First-principles data

At the PET-MAD-S 1.6 (machine-learned potential) level, Al3Ru2 [I4/mmm] shows a cell volume per atom of 13.6 Å^3/atom. At the r2SCAN level, AlIn3N4 [P3m1] shows a calculated largest eigenvalue gap in the neighborhood of the Fermi level of 0.586 eV and a calculated ε(lowest unoccupied) − ε(highest occupied) of 0.586 eV. According to WC, Ge5Si3 [P-43m] (remark: doubtful: it includes the strain energy of another functional's geometry) has an enthalpy of mixing ΔH_mix with respect to pure Fd-3m silicon and Fd-3m germanium of 15.51 meV per atom. At the PBE level, Cu(111) surface (6.3 Å thick film) (remark: doubtful) shows a DOS near EF (about ±0.2 eV) of 0.362 states/eV per atom. According to LDA, a neutral Li interstitial (Li_i) in NbS2Se2W [P3m1] (24-atom host supercell, chemical potentials taken from the elemental phases) (remark: doubtful: it includes the strain energy of another functional's geometry) has an E_form of -2.16 eV. According to PW91+SOC, CaHfMg4 [P-6m2] has a DOS near EF (about ±0.4 eV) of 0.959 states/eV per atom. At the PBE level, AgCl6Cs2Ga(11-20) surface [P-3m1] (14.8 Å thick film) shows an average distance from each atom to its closest neighbor of 2.637 Å, a slab thickness between the outermost nuclei of 14.46 Å and a shortest nearest-neighbor distance of 2.392 Å. At the PBEsol level, a neutral H interstitial in zinc-blende GaP [F-43m] (32-atom cell) shows a max. displacement of host atoms of 0.480 Å. Experimentally, Al (Fm-3m) has a volume of 16.60 Å³/atom (diffraction). According to MS2, Al has a cell volume per atom of 16.2 Å^3/atom. At the PBE level, a neutral H interstitial (H_i) in C2SiTa [P3m1] (periodic cell with 32 atoms) shows a DOS near EF (about ±0.4 eV) of 0.253 states/eV per atom. According to rev-vdW-DF2, a sheet of MoSeTe [P63mc] (1 layer) has a direction-averaged hole mass mh (harmonic mean) of 0.851 m_e. At the PBEsol level, Al2InN8Sc5 [Cmm2] (remark: doubtful) shows an average electron effective mass of 0.45 m_e. According to PET-OMat-S (machine-learned potential), a neutral vacancy on the N sublattice (V_N) (next to 2 Ge and 1 Sn) in Ge3N8Sn3 [R3] (28-atom host supercell, chemical potentials taken from the elemental phases) has an E_form of 1.06 eV. At the PW91 level, a neutral N interstitial in TaNbC2 [P-3m1] (32-atom cell, from the pure elements) (remark: doubtful: it includes the strain energy of another functional's geometry) shows an E_form of 2.66 eV. At the PBE level, AgAu [P-6m2] shows a mean carrier speed at the Fermi energy of 12.81 10⁵ m/s. According to HSE03, AsPTa(100) surface [C2/m] (15.9 Å thick film) has a work function Φ of 4.81 eV. At the PET-OMat-S+D3(BJ) (machine-learned potential) level, Ga4TeSe3 [Cm] shows a cell volume per atom of 25.9 Å^3/atom. According to PBE, an O substitutional on H (O_H) in fcc H2Sc (O doping level: 12.5%) has a DOS near EF (about ±0.4 eV) of 0.327 states/eV per atom. At the r2SCAN level, a sheet of NbWS2TeSe (remark: doubtful: it includes the strain energy of another functional's geometry) shows a formation energy of -0.77 eV per atom. According to LAK, wurtzite MgTe(10-10) surface [P6_3mc] (7.9 Å thick film) (remark: doubtful: it includes the strain energy of another functional's geometry) has an E_surf of 0.37 J m⁻². At the PBEsol level, PdPtSe4(001) surface [P2_1/c] (8.9 Å thick film) shows an E_surf of 0.59 J m⁻². According to PBE, L12 Al3Li(111) surface (6.9 Å thick film) has a work function Φ of 3.99 eV. At the mBJ level, Cd5S4Se2Te2Zn3 [Cm] shows a direction-averaged hole mass mh (harmonic mean) of 0.460 m_e. At the r²SCAN+rVV10 level, GaInO4Zn(11-20) surface [R3m] (8.4 Å thick film) shows a conduction band minimum below the vacuum level of 4.37 eV. According to r²SCAN+D4, CaLi4MgSi2(11-20) surface [R3m] (9.0 Å thick film) has a conduction band minimum below the vacuum level of 3.09 eV. According to PBE+D3(BJ), a sheet of TiSbSe2Te2 [Pm] (2 layers) has a cleaving energy of 0.48 J m⁻². At the PBE+rVV10L level, AlInSSe [Pm] shows a direction-averaged hole mass mh (harmonic mean) of 0.349 m_e. At the LDA level, MnMoN2(11-20) surface [P6_3/mmc] (4.2 Å thick film) shows a work function Φ of 4.57 eV. According to PBEsol, a neutral H interstitial (H_i) in TeZn [I-4m2] (in-plane strain: +1.6% biaxial, plane: (001), cell size: 32 atoms, μ_Te at the Te-rich limit) has an E_form of 1.86 eV. At the PBEsol+D3(BJ) level, a freestanding sheet of β-GaSe (2-layer-thick film) shows a cleaving energy of 0.48 J m⁻². At the r2SCAN level, As6In8PSb [Cm] shows a cell volume per atom of 28.9 Å^3/atom. At the r²SCAN+D3(BJ) level, S4Se2W3 [Cm] shows an average electron effective mass of 0.57 m_e.